{"compound": "GdRe₂B₂", "space_group": "Fddd, orthorhombic", "method": "PBE+U", "maximum spin magnetic moment on a single atom [μ_B]": 6.900}
{"compound": "CsSnIBr₂ perovskite", "space_group": "P4/mmm, tetragonal", "system": "+2% uniaxial deformation along [110]", "measured": "unstrained CsSnIBr2 (alloy, Pm-3m): band gap 1.65 eV (optical absorption onset)", "method": "DFT (PBEsol)", "remark": "doubtful: the gap is so narrow that the bands may be crossed or inverted", "calculated energy gap [eV]": 0.1}
{"compound": "ZrGe₂SiO₈", "space_group": "Cmm2, orthorhombic", "method": "HSE06@PBE", "calculated energy gap [eV]": 4.4}
{"compound": "CoCu", "space_group": "P6̄m2, hexagonal", "method": "WC", "remark": "doubtful", "magnetization M [μB per atom]": 0.8}
{"compound": "CoAuAl", "space_group": "Pm", "system": "at 2.5 GPa", "method": "DFT (LDA)", "calculated energy gap [eV]": 0.0}
{"compound": "CuAu-ordered GaInSb₂", "method": "SevenNet-0+D3(BJ) (machine-learned potential)", "remark": "without LO-TO splitting", "highest phonon wavenumber at q = 0 (without LO–TO splitting) [cm-1]": 184}
{"compound": "InAl₃N₂P₂", "space_group": "Pm, monoclinic", "method": "DFT (PBE)", "cell volume per atom [Å³/atom]": 16}
{"compound": "A15 Ta₃Sn", "system": "+2.4% biaxial (001) strain at constant perpendicular cell length", "method": "DFT (PBEsol)", "mean nearest-neighbour distance [angstrom]": 2.729, "shortest center-to-vertex distance in the Ta coordination polyhedron [angstrom]": 2.632, "longest Ta–neighbour distance in the first coordination sphere [angstrom]": 3.295}
{"compound": "orthorhombic GeSe", "system": "-4.5% uniaxial deformation along [001]", "method": "rev-vdW-DF2", "conduction-band effective mass [m0]": 0.23}
{"compound": "Ni₂HfSnO₆", "space_group": "R3, rhombohedral", "method": "RPBE", "cell volume per atom [Å³/atom]": 12}
{"compound": "InScO3", "space_group": "P63/mmc", "method": "GW (G₀W₀@PBEsol)", "calculated energy gap [eV]": 3.6}
{"compound": "NaAg₂PS₄", "space_group": "P4̄2c, tetragonal", "method": "DFT (LDA)", "remark": "doubtful", "hole effective mass (harmonic mean over directions) [m0]": 1.117}
{"compound": "HgGeTe2", "system": "sheet", "method": "DFT (PBEsol)", "remark": "doubtful", "work function φ [eV]": 5.0}
{"compound": "ScTaO₄", "space_group": "Cmmm, orthorhombic", "system": "keeping the YTaO₄ lattice", "method": "DFT (PBE)", "remark": "doubtful", "conduction-band effective mass [m0]": 0.96}
{"compound": "GeSi₃O₈", "space_group": "Fmm2, orthorhombic", "method": "revPBE", "conduction-band effective mass [m0]": 0.62}
{"compound": "ScAgO₂", "space_group": "R3m, rhombohedral", "method": "mBJ", "remark": "doubtful", "hole effective mass (harmonic mean over directions) [m0]": 3.485}